First-principles data

compound & symmetry & method & calculated energy gap [eV] & lab value \\
\hline
Ti3Pt & Pm-3n & v2-sregTM & 0.0 & band gap 0 eV (a metal, no gap) \\